Calculated properties

compound  symmetry  functional  result  measured
Ca$_4$N$_2$S  Cmcm  hybrid DFT (HSE06)  calculated minimum direct band gap 2.07 eV  -
Ca$_2$(CO$_3$)F$_2$  Pbcn  hybrid DFT (HSE06)  calculated minimum direct band gap 7.47 eV  -
Y$_4$CoSe$_3$  P2/c  DFT (r2SCAN)  calculated minimum direct band gap 0.37 eV  -
AlSiCN  P3m1  hybrid DFT (HSE06)  calculated minimum direct band gap 5.36 eV  -
beta-GaO(OH)  Pmn21  hybrid DFT (HSE06)  calculated minimum direct band gap 5.21 eV; calculated SOC-corrected band gap 5.21 eV  GaO(OH) (α, Pnma): optical gap = 5.27 eV (direct allowed transition, sol-gel dip-coated film on quartz, UV-VIS absorption); GaO(OH) (α, orthorhombic, Pnma): optical gap = 5.27 eV (direct allowed, sol-gel film on quartz annealed at 300 C, UV-VIS absorption)
Ba$_6$Ga$_2$O$_8$(O$_2$)  I4/m  hybrid DFT (HSE06)  calculated minimum direct band gap 4.30 eV  -
half-Heusler YPdBi  -  DFT (r2SCAN)  calculated minimum direct band gap 0.18 eV; calculated SOC-corrected band gap 0.06 eV  band gap = 0.1 eV (4.6 K, scanning tunnelling spectroscopy)
In$_2$AlN$_3$  Cmc2$_1$  hybrid DFT (HSE06)  calculated minimum direct band gap 2.06 eV; calculated SOC-corrected band gap 2.06 eV  -
zinc-blende CdS  -  hybrid DFT (HSE06)  calculated minimum direct band gap 2.11 eV; calculated SOC-corrected band gap 2.08 eV  band gap = 2.4 eV (zincblende, 300 K, direct), band gap = 2.5 eV (β, zincblende)
Ga$_2$GeO$_5$  Pnnm  hybrid DFT (HSE06)  calculated minimum direct band gap 4.48 eV; calculated SOC-corrected band gap 4.48 eV  -
In$_2$GeSe  I$\bar{4}$2d  hybrid DFT (HSE06)  calculated minimum direct band gap 0.49 eV; calculated SOC-corrected band gap 0.39 eV  -
MgZrO$_3$  R$\bar{3}$  hybrid DFT (HSE06)  calculated minimum direct band gap 6.25 eV; calculated SOC-corrected band gap 6.23 eV  -